DFT results

Q: What does r²SCAN give for Ge₃ScY (C222₁)?
A: The average volume per atom is 20.8 Å³ per atom.

Task: estimate the r²SCAN result for B₃Ir₃Ru₄ (P6₃mc).
Answer: formation energy per atom -0.11 eV per atom

Q: What does derived from a Pourbaix diagram (r2SCAN+U, with tabulated energies of ions and oxides) give for BiMnO₆Te (C2/c)?
A: The maximum aqueous decomposition free energy per manganese atom between 1.23 and 1.8 V at pH 0 is 1.25 eV.

Q: What does r²SCAN give for Fe₂Mn₅S₈ (I4̄m2)?
A: The magnetic moment per atom is 0.33 μB per atom.